## TbCd2 [P6/mmm]
r²SCAN results
average volume per atom: 24.2 A^3/atom
measured: volume 23.96 Å³/atom (diffraction)

## GdSeCl [Pmmn]
r2SCAN+rVV10 results
average volume per atom: 29.2 A^3/atom

## CsAgO2 [Cmcm]
r²SCAN results
average volume per atom: 24.2 A^3/atom

## rubidium iron feldspar (RbFeSi3O8)
r2SCAN+U results
average volume per atom: 15.1 A^3/atom

## Mg2IrH5 [I4mm]
r²SCAN results
average volume per atom: 9.1 A^3/atom

## NiPt2Se4 [Fd-3m]
r²SCAN results
average volume per atom: 19.6 A^3/atom

## BaPd4O8 [R-3m]
r²SCAN results
average volume per atom: 16.3 A^3/atom

## FeCrO2F2 [Pmm2]
r2SCAN+U+rVV10 results
average volume per atom: 10.9 A^3/atom

## BaAu2BiSb [P4/nmm]
r2SCAN+rVV10 results
average volume per atom: 27.4 A^3/atom

## RbAgO [I4/mmm]
r²SCAN results
average volume per atom: 24.4 A^3/atom
measured: volume 23.74 Å³/atom (diffraction)

## CaHf2Zr3N6 [C2/m]
r²SCAN results
average volume per atom: 12.2 A^3/atom

## Ca2Pd2Cd [Immm]
r²SCAN results
average volume per atom: 22.6 A^3/atom

## Pd2PtCu3 [Cmmm]
r²SCAN results
average volume per atom: 13.3 A^3/atom

## Sr5CaMg [P4/mmm]
r²SCAN results
average volume per atom: 51.2 A^3/atom

## C15H15IN2O4 [Cc]
r2SCAN+rVV10 results
average volume per atom: 10.3 A^3/atom

## Ca2Cu3ZnSi4 [P-4m2]
r²SCAN results
average volume per atom: 16.3 A^3/atom